First-principles data

SnTiHf₄C₄ (P6₃mc) by r2SCAN meta-GGA => bulk modulus 191 GPa
MoP (P-6m2), spin-orbit: if heavy by r2SCAN meta-GGA => resistivity at 300 K of a square wire 8 nm wide in r2SCAN, with any correction for spin-orbit coupling 17.2 μΩ cm
YReCo (Imma) by r2SCAN meta-GGA => magnetic moment 0.00 μB per atom
CuGeSi₃As₃ (R3m) by r2SCAN meta-GGA => formation energy -0.01 eV per atom
GaSbO₄ (I4₁md), temperature: 300 by Boltzmann equation in r2SCAN => mean lattice thermal conductivity at 300 K by the Boltzmann equation in r2SCAN 25.07 W/(m K), lattice thermal conductivity in its worst direction at 300 K by the Boltzmann equation in r2SCAN 23.46 W/(m K), ratio of the best direction's lattice thermal conductivity to the worst's at 300 K by the Boltzmann equation in r2SCAN 1.21, mean width of the phonons, as a share of their frequency, at 300 K by the Boltzmann equation in r2SCAN 1.03 %, share of the lattice thermal conductivity that is tunnelling between modes at 300 K by the Boltzmann equation in r2SCAN 2.23 %
ilmenite TiCdO₃ (R-3) by r2SCANh => volume 11.7 Å³ per atom; vs experiment: volume 11.85 Å³/atom (diffraction)
RbSn3Sb3 (Pnma), temperature: 900, bands: hse06, carriers: electrons, doping: 19 by strained cells' stresses (r2SCAN) => longitudinal modulus, as AMSET was given it 31 GPa
ZnSb₂ (P4₁2₁2) by r2SCAN+rVV10 => bulk modulus 47 GPa
LiMnF3 (R-3) by r2SCAN+U, at 0 K, by one route => spontaneous polarisation 0 μC/cm²
BiSr₂I (R-3m), temperature: 900, bands: hse06, carriers: electrons, doping: 19 by AMSET without the carriers' screening of phonons (r2SCAN's bands fitted to HSE06's, with spin-orbit coupling) => Seebeck coefficient with 10¹⁹ electrons per cm³ at 900 K by AMSET -446 μV/K, peak power factor with electrons at 900 K by AMSET 14.8 μW/(cm K²), peak power factor with electrons at 900 K by AMSET along the best axis 15.4 μW/(cm K²), ratio of the best axis's peak power factor with electrons at 900 K by AMSET to the worst axis's at that doping 1.1, peak figure of merit with electrons at 900 K for an assumed lattice 0.80
MoO₃ (Cc) by r2SCAN+U => formation energy -1.89 eV per atom; vs experiment: MoO3 (orthorhombic MoO3 type, Pnma): formation enthalpy -180.3 kcal/mol (298 K)
YGeSbTe4 (Cm) by r2SCAN meta-GGA => magnetic moment 0.00 μB per atom
ordered Hg₀.₂₅Cd₀.₅Zn₀.₂₅Sb (P2₁), temperature: 600, bands: hse06, carriers: holes, doping: 19 by AMSET without the carriers' screening of phonons (r2SCAN's bands fitted to HSE06's, with spin-orbit coupling) => mobility of holes at 600 K by AMSET 155 cm²/(V s), mobility of holes at 600 K by AMSET along the second-best axis 126 cm²/(V s), share of polar phonons in the pure crystal's scattering of holes at 600 K 95 %, rate at which polar phonons scatter holes in the pure crystal at 600 K 39.6 per ps, mobility with 10¹⁹ holes per cm³ at 600 K by AMSET 139 cm²/(V s), conductivity with 10¹⁹ holes per cm³ at 600 K by AMSET 231 S/cm
Ti₉AlMg₂N₁₂ (P2/m) by r2SCAN, for the best-conducting or the mean polarisation (remark: above a zero of ε1 at 2.32 eV that is too damped to count) => energy of the lowest plasmon for the best-conducting or the mean polarisation 19.83 eV
ScZn₂KO₄ (R-3m), temperature: 300 by r2SCAN meta-GGA => lattice thermal conductivity in its best direction at 300 K by the Boltzmann equation in r2SCAN 17.00 W/(m K), mean lattice thermal conductivity with one isotope of each element at 300 K by the Boltzmann equation in r2SCAN 14.16 W/(m K), share of the heat-carrying phonons' scattering that is by four-phonon collisions at 300 K by the Boltzmann equation in r2SCAN 7.1 %, free path beyond which half of the heat is carried at 300 K by the Boltzmann equation in r2SCAN 28.6 nm, lattice thermal conductivity along a at 300 K by the Boltzmann equation in r2SCAN 17.00 W/(m K), lattice thermal conductivity along b at 300 K by the Boltzmann equation in r2SCAN 17.00 W/(m K)
BiTlS₄ (Pcca) by HSE06 hybrid DFT => theoretical band gap 0.84 eV
Ga₅Ta₁₀GeC₂ (Amm2) by r2SCAN meta-GGA => shear modulus 129 GPa, Young's modulus 322 GPa
Cs₄Hf₃O₉ (P-1) by r2SCAN meta-GGA => shear modulus 20 GPa, Young's modulus 52 GPa
CuNi₃Ge₆ (112) (I4/mmm), without spin polarization by r2SCAN meta-GGA => surface energy 0.65 J/m²
chalcopyrite CdSiSb₂ (110) by r2SCAN meta-GGA => ionization energy 4.92 eV
Sn₂Mg₃Ca₆BaSi₆O₂₄ (P-3), gap: G0W0 by G0W0@r2SCAN (remark: may be a smaller cell's indirect gap) => theoretical least direct gap by G0W0, before the exciton 6.80 eV
Nb₆Mg₃O₁₁ (P-3m1) by HSE06 hybrid DFT => theoretical least direct gap 1.68 eV
SnMgScLi₂Sb (R3m) by HSE06 hybrid DFT => formation energy -0.55 eV per atom
TcZr₈ (C2/m) by anisotropic Eliashberg theory in r2SCAN => superconducting temperature by anisotropic Eliashberg theory in r2SCAN, with any correction for spin-orbit coupling 5.9 K